First-principles data

- WFeGe (F-43m, No. 216): r²SCAN theoretical min. direct gap 1.17 eV
- RbNa2BN2 (I4/mmm, No. 139): r²SCAN total (electronic + ionic) dielectric constant 9
- PbInBSe4 (I-4, No. 82): r²SCAN+rVV10 energy relative to competing phases 38 meV atom⁻¹
- cadmium orthotellurate (R3, No. 146): HSE volume 13 Å3/atom
- elpasolite-type Cs2AgInF6: r²SCAN+rVV10 mass density 5.51 g cm⁻³, energy relative to competing phases -24 meV atom⁻¹, cohesive energy of the solid 3.95 eV per atom
- LiScB2C2 (P-6m2, No. 187): phonons alone in PBEsol, at 300 K electron MFP at 300 K 16.8 nm
- CoGa10 (P4/mmm, No. 123): r²SCAN root mean square Fermi velocity 9.08 10⁵ m/s, plasma frequency anisotropy ωp,max/ωp,min 1.51
- Na5(HPO4)(PO4) (Cm, No. 8): r²SCAN net magnetization 0.0 μB per atom
- Dy4Rh3Pd2Bi4 (P-43m, No. 215): r²SCAN (remark: 4f moments left out) net magnetization 0.0 μB per atom
- Na6SnO5 (I4mm, No. 107): a calculation of effective masses (r²SCAN on HSE06's structure, without spin-orbit coupling) abs(Ev↑ − Ev↓) 0.00 eV
- RbKGe2Cl6 (P21/c): r²SCAN+rVV10 formation energy per atom -1.6 eV per atom
- Ca4Rh6InP6 (Im-3m): GGA-PBEsol mass density 6.35 g cm⁻³, total density of states (TDOS) at EF 0.23 per eV per atom
- K2Si4O9 (C2): r²SCAN optical dielectric constant 2.19, lowest optic-mode frequency ω_opt,min 69 1/cm, maximum zone-center phonon frequency with LO-TO splitting 1238 1/cm, 1/ε∞ − 1/ε_0 0.243
- ordered K2Se0.5S0.5 (P4/mmm, No. 123): r²SCAN volume 36 Å3/atom
- ZrRu2Be (Fm-3m, No. 225): LDA net magnetization 0.0 μB per atom
- LiF (P42/mnm), compare: structure: PBEsol against the same structure ΔE (PBEsol) with respect to the trial's reported lower-lying structure 30 meV atom⁻¹
- K2CuAlF6 (Fm-3m, No. 225): r²SCAN mass density 3.59 g cm⁻³, energy relative to competing phases 79 meV atom⁻¹, cohesive energy of the solid 4.47 eV per atom
- CuBe (Cmcm, No. 63): r²SCAN energy relative to competing phases 52 meV atom⁻¹, total density of states (TDOS) at EF 0.23 per eV per atom
- Lu2Zr3O9 (P-1, No. 2): r²SCAN optical dielectric constant 4.56, lowest zone-centre optical mode frequency 75 1/cm, maximum zone-center phonon frequency with LO-TO splitting 698 1/cm, mean wavenumber of the polar vibrational modes 205 1/cm
- Cd2SiS4 (I-42m, No. 121): r²SCAN+rVV10 mass density 3.73 g cm⁻³, energy relative to competing phases 7 meV atom⁻¹, cohesive energy of the solid 3.61 eV per atom
- antiperovskite Nd3InC: r²SCAN (remark: 4f levels left out) theoretical band gap 0.0 eV
- MgHg2MnTe4 (I-42m, No. 121): r²SCAN+rVV10 mass density 6.15 g cm⁻³, energy relative to competing phases 16 meV atom⁻¹, cohesive energy of the solid 2.56 eV per atom
- Rh2IrZnAl2 (P-3m1, No. 164): r²SCAN electrical resistivity at 300 K 3 μΩ cm
- sodium lanthanum oxide (R-3m, No. 166): r²SCAN mass density 5.00 g cm⁻³, energy relative to competing phases 49 meV atom⁻¹, cohesive energy of the solid 5.51 eV per atom
- LaScGe (I4/mmm): r²SCAN+rVV10 formation energy per atom -0.8 eV per atom
- rock salt lutetium monotelluride: r²SCAN volume 27 Å3/atom [observed: volume 26.48 Å³/atom (diffraction)]
- Cs2LiAlAs2 (Ibam, No. 72): DD-RSH-CAM with spin-orbit coupling theoretical difference between the lowest direct and fundamental band gaps (E_dir − Eg) in DD-RSH-CAM 0.05 eV
- NaNbI2Cl6 (P-1, No. 2): r²SCAN optical dielectric constant 4.43
- Y2ScIr5Si2 (P4/mbm): r²SCAN frequency of the highest optical mode at q = 0 neglecting LO–TO splitting 425 1/cm, lowest optic-mode frequency ω_opt,min 69 1/cm, frequency of Sc vibrating in phase with its periodic images 216 1/cm
- shandite-type Pd3Pb2Se2: r²SCAN, from the Fermi surface mean plasma frequency 2.05 eV
- MoP3 (Pnma, No. 62): r²SCAN, quasi-harmonic to first order direction-averaged linear expansion coefficient αL(300 K) computed with the r2SCAN functional 6.1 ×10⁻⁶ K⁻¹, mean linear CTE (300–1000 K, r2SCAN) 7.1 ×10⁻⁶ K⁻¹, average Grüneisen parameter at 300 K (r2SCAN) 1.21, isochoric temperature derivative of pressure at 300 K from r2SCAN 2.63 MPa/K
- Li3PdGa (R3m), wavelength: 633, thickness: 10: GGA-PBEsol minimum ħω_p over polarizations 3.81 eV, ratio of the two largest principal plasma energies (smaller/larger) 1, R at 633 nm 80 %, quasi-static Q_LSPR (−ε1/ε2) at 633 nm 1.71, lightness index L* 90, color coordinate a* -4